Al₆WO₁₂ in No. 148, temperature: 300 | Boltzmann equation in PET-MAD, on a structure that the potential relaxed and DFT didn't | wave-like tunneling fraction of κ_L at 300 K from the Boltzmann transport equation with a machine learning potential: 5.11 % | four-phonon scattering fraction for heat-carrying phonons at 300 K (BTE, MLIP): 2.6 % | MLIP-BTE mean free path Λ_50 at 50% thermal conductivity accumulation at 300 K: 35.7 nm | a-axis lattice thermal conductivity at 300 K (BTE, machine-learned potential): 13.40 W m⁻¹ K⁻¹ | bb component of the lattice thermal conductivity tensor at 300 K (BTE with MLIP force constants): 13.40 W m⁻¹ K⁻¹ | κ_ph ∥ c (300 K, BTE, ML potential): 12.94 W m⁻¹ K⁻¹
ZnSnN₂ in No. 115, temperature: 300, grain: 20 | DFT-r2SCAN | c-axis lattice thermal conductivity at 300 K from the Boltzmann transport equation with r2SCAN: 51.31 W m⁻¹ K⁻¹
ScZrN2 in R-3m, spin-orbit: if heavy | DFT-r2SCAN | lowest principal value of ρ_e-ph at 300 K from r2SCAN with any correction for spin-orbit interaction: 13.16 μΩ cm | resistivity anisotropy ρ_max/ρ_min (r2SCAN, with any spin-orbit correction): 1.07 | ρ_ph(77 K) from Ziman's formula (r2SCAN, with any SOC correction): 0.74 μΩ cm | (1/ρ)(dρ/dT) of the phonon-limited resistivity at 300 K in r2SCAN with any SOC correction: 0.475 % per K | electron Drude lifetime τ_D at T = 300 K from r2SCAN, with spin–orbit correction if any: 8.5 fs | Drude plasma energy at the r2SCAN level, with any correction for the spin-orbit interaction: 6.55 eV
PrOs₂Si₂ in No. 139 | DFT-r2SCAN | average volume per atom: 17.6 A^3/atom [expt.: volume 17.20 Å³/atom (diffraction)]
La₂Si₂ON₄ (201) in No. 4 | DFT-PBEsol | surface energy γ: 1.16 J m-2
(PH4)Br·3HF in R3 | r2SCAN+rVV10 | density ρ: 2.06 g/cc | energy relative to competing phases: 49 meV/atom | atomization energy per atom: 2.91 eV/atom
CdGa₆As₄Se₄ in No. 216 | DFT-HSE06 | computed bandgap: 0.79 eV
TlCuSe4 in Pna21 | r2SCAN+rVV10 | ΔH_f: -0.17 eV/atom
Y₃MnNi₈ (101̄1) in No. 160 | DFT-r2SCAN | surface energy γ: 1.73 J m-2
L12 AgAu3 in Pm-3m, (111) surface | DFT-r2SCAN | workfunction: 4.93 eV
In6S7 in Pmmn | DFT-r2SCAN | density ρ: 3.61 g/cc | energy relative to competing phases: 70 meV/atom | atomization energy per atom: 3.36 eV/atom
ordered PdTe₀.₅Se₀.₅ in No. 187 | DFT-r2SCAN | ΔH_f: -0.32 eV/atom
LiGe in No. 123 | DFT-r2SCAN | ΔH_f: -0.26 eV/atom
α-PbF₂ in No. 62 | HSE06 with spin-orbit coupling | ΔE_g (smallest vertical gap minus band gap, HSE06 with SOC): 0.29 eV | decrease in the HSE06 bandgap on including SOC: 0.37 eV
MgCoIrS₄ in No. 74 | DFT-r2SCAN | magnetic moment per atom: 0.00 μB per atom
CdMoSeO6 in P21212 | r2SCAN+rVV10 | average volume per atom: 13.2 A^3/atom
Li₂Cu₄TiWTe₈ in No. 119 | DFT-HSE06 | average volume per atom: 28.9 A^3/atom
Cs₂LiCu₅Se₆ in No. 134 | DFT-r2SCAN | ΔH_f: -0.65 eV/atom
rutile GeO₂ in No. 136, temperature: 300 | DFT-r2SCAN | κ_L along the highest-κ direction at 300 K (r2SCAN, BTE): 62.25 W m⁻¹ K⁻¹ | lattice contribution to the thermal conductivity at 300 K (directional average, single isotope per element, r2SCAN + BTE): 49.35 W m⁻¹ K⁻¹ | four-phonon scattering fraction for heat-carrying modes at 300 K from the Boltzmann transport equation with r2SCAN: 2.5 % | mean free path above which phonons carry half of the heat at 300 K (Boltzmann transport, r²SCAN): 61.9 nm | κ_lat along the a axis at 300 K from the phonon Boltzmann equation in r2SCAN: 39.02 W m⁻¹ K⁻¹ | BTE-calculated b-direction phonon thermal conductivity κ_ph at 300 K in r2SCAN: 39.02 W m⁻¹ K⁻¹ [expt.: GeO2 (P42/mnm): thermal conductivity 52.9 W/(m K) (film, 1100 nm, along c, 300 K, time-domain thermoreflectance)]
Cu3In2GaO6 in C2/m | r2SCAN+U | density ρ: 6.38 g/cc | energy relative to competing phases: 22 meV/atom
Rb₇Na₃Er₄(IO₃)F₂₁ in No. 146 | DFT-HSE06 (remark: 4f levels left out) | computed smallest direct band-gap energy E_g,dir: 6.38 eV
Cs2Hf3O6(O2) in P21/m, (100) surface | DFT-r2SCAN | surface energy γ: 0.15 J m-2
ZnInAlGeN4 in I-4, (102) surface | DFT-r2SCAN | surface energy γ: 2.00 J m-2
SrHo₂Te₃ in No. 164 | DFT-r2SCAN | ΔH_f: -1.65 eV/atom